When cesium tetraiodoaluminate (space group Pnna, no. 52) is calculated with HSEsol, the magnetic moment is 0.00 μB per atom.
In the lab, MnP (Pnma) shows a volume of 12.34 Å³/atom (diffraction). We ran DFT-r2SCAN on orthorhombic manganese phosphide (space group Pnma, no. 62) and found that its volume is 12.3 Å³ per atom.